We ran RPBE on MnHoO3 (space group P63cm) (remark: 4f levels left out) and found that its theoretical smallest direct band-gap energy Eg,dir is 0.61 eV. As measured, it has an optical gap of 1.35 eV (powder, absorption edge). We ran HSEsol on CaIrO3 (space group Cmcm) and found that its theoretical smallest direct band-gap energy Eg,dir is 1.41 eV.